Computed values

In2Mo3O12 [#146] by PBE => ρ_calc 3.28 g/cm^3, signed distance to the hull of all other phases (positive above) -34 meV/atom, cohesive energy per atom 5.46 eV/atom
Cu2ThSe4 [Cccm] by r2SCAN+rVV10 => volume 23 A^3/atom
NaCd2ScTe4 [#164] by HSE06 => calculated E_g 1.6 eV
ZrCl2 [C2/m] by r2SCAN+D4 => formation enthalpy -1.9 eV/atom; vs measured: ZrCl2 (phase not stated): formation enthalpy -502 kJ/mol (298.15 K)
Rb3(SO4)F [#215] by r2SCAN => G 15 GPa, Young's modulus of elasticity 40 GPa
4H hexagonal perovskite BaRhO3 by r2SCAN => volume 14 A^3/atom; vs measured: volume 13.78 Å³/atom (diffraction)
LiBi3O6 [#14] by HSE06 => calculated E_g 2.8 eV
Mg2CoMnO4 [#3] by r2SCAN+U => volume 10 A^3/atom
Cu2Co7O9 [#12] by r2SCAN+U => volume 10 A^3/atom
zinc-blende GeSi [#216] by a fit to the RPA's screening (on r2SCAN's bands) => range-separation parameter of the model dielectric function 1.22 Å⁻¹
LiCuPO4 [#82] by vdW-DF3-opt2 (remark: the magnetic order is undecided) => maximum on-site magnetic moment 0.61 Bohr magnetons, magnetization 0.14 T, E(lowest non-FM order) − E(FM) 3 meV per magnetic atom
CaLaNi10 [#191] by r2SCAN => maximum on-site magnetic moment 0.57 Bohr magnetons, magnetization 0.31 T, abs((N_↑ − N_↓)/(N_↑ + N_↓)) at E_F 62 %, E(lowest non-FM order) − E(FM) 12 meV per magnetic atom
HfTiO4 [#30], no spin by HSE06 => volume 11 A^3/atom
Ta6AuSn [#200] by PBE => net magnetic moment μ 0.0 μB/atom
Ba5Te3F4 [P4/mmm] by r2SCAN+rVV10 => formation enthalpy -3.2 eV/atom
SrAg4In4 [#125] by r2SCAN => ρ_calc 7.34 g/cm^3, signed distance to the hull of all other phases (positive above) 44 meV/atom, cohesive energy per atom 2.75 eV/atom, N(E_F) 0.28 per eV per atom